Calculated properties

orthorhombic PNCl2 (Cmc21)
functional: HSE06+D3
computed bandgap: 6.06 eV

HfTiBr3Cl3 (P31m), 3 + 3 superlattice
functional: r2SCAN+D3(BJ)
remark: doubtful: the k-mesh, or the interpolation on it, may be too coarse
net magnetization: 0.08 Bohr magnetons per atom

HfSnPb (Amm2), 1 + 1 superlattice
functional: DFT (PBEsol)
computed bandgap: 0.00 eV

orthorhombic Ru2Mn2ScLuSi4 (C222)
functional: DFT (PBEsol)
cell volume per atom: 15.2 Å^3/atom

rhombohedral CsHoSe2 (R-3m)
functional: r2SCAN meta-GGA
net magnetization: 1.00 Bohr magnetons per atom

orthorhombic FeMn5 (Cmmm)
functional: DFT (PBEsol)
remark: doubtful
ρ: 8.651 g/cm³
average nearest-neighbour interatomic distance: 2.434 Å
lattice parameter a: 3.496 Å
unit-cell edge length b: 10.57 Å
cell length c: 3.435 Å
average distance from Fe to its 12 nearest neighbors: 2.447 Å

tetragonal BiMgBaH (P4/nmm)
functional: PET-OMat-S (machine-learned potential)
formation enthalpy: -0.61 eV per atom

MgAl2Se4 (I-4)
functional: PET-OMAD-S (machine-learned potential)
bulk modulus B: 35 GPa

orthorhombic SnSb (Pmma), superlattice, 3/3 stacking
functional: HSE06 hybrid DFT
computed bandgap: 0.00 eV
lab value: SnSb (alloy, R-3m): band gap 0 eV (metallic, no gap)

monoclinic In2AuCuPd6 (C2), superlattice, 1/1 stacking
functional: r2SCAN-L
average DOS within approximately ±0.4 eV of the Fermi level: 0.402 states/eV per atom

orthorhombic SnAg5 (Cmmm)
functional: r2SCAN meta-GGA
formation enthalpy: 0.03 eV per atom

cubic SnFeNbLi (F-43m)
functional: mBJ
harmonic average of the effective mass of holes over crystal directions: 0.928 m0

TiSnS4 (I-4), 1 + 1 superlattice
functional: PET-OMat-S (machine-learned potential)
cell volume per atom: 28.8 Å^3/atom

tetragonal NiPt2 (I4/mmm)
functional: HSE06 hybrid DFT
computed bandgap: 0.00 eV

triclinic Cu6PtNiIrCo (P1), superlattice, 2/2 stacking
functional: DFT (PBEsol)
ρ: 12.38 g/cm³
average nearest-neighbour interatomic distance: 2.515 Å
lattice parameter a: 4.415 Å
unit-cell edge length b: 5.142 Å
cell length c: 10.57 Å
average distance from Co to its 12 nearest neighbors: 2.557 Å

trigonal MgSr2H6 (P-3m1)
functional: rSCAN
remark: doubtful: it includes the strain energy of another functional's geometry
formation enthalpy: -0.54 eV per atom

orthorhombic PtPdV (Pmmn), superlattice, 2/2 stacking
functional: rSCAN
average DOS within approximately ±0.4 eV of the Fermi level: 0.742 states/eV per atom

rhombohedral Ir3Cd3Nb2 (R-3m), superlattice, 1/1 stacking
functional: r2SCAN meta-GGA
average DOS within approximately ±0.4 eV of the Fermi level: 0.680 states/eV per atom

hexagonal CuBaSb (P63/mmc)
functional: PBEsol+D3(BJ)
bulk modulus B: 58 GPa

monoclinic InAuPd3 (C2/c)
functional: DFT (PBEsol)
computed bandgap: 0.00 eV

antiperovskite SnSr3O (Pm-3m)
functional: B1WC
remark: doubtful: the run may have ended in a false, metastable or unconverged electronic or spin state
computed bandgap: 0.00 eV

Ta2CSeTe, freestanding sheet, 2L, parallel, top-layer Te over bottom-layer C
functional: r2SCAN+D3(BJ)
remark: doubtful
vacuum work function: 5.09 eV

Ti6SnPb (F4132), 2 + 2 superlattice
functional: DFT (PBEsol)
average DOS within approximately ±0.4 eV of the Fermi level: 1.406 states/eV per atom

rhombohedral ordered Ta1.5Nb1.5Te (R32), superlattice, 1/1 stacking
functional: r2SCAN meta-GGA
ρ: 12.22 g/cm³
average nearest-neighbour interatomic distance: 2.711 Å
lattice parameter a: 7.452 Å
cell length c: 9.128 Å
average distance from Nb to its 14 nearest neighbors: 3.064 Å
average distance from Ta to its 14 nearest neighbors: 3.060 Å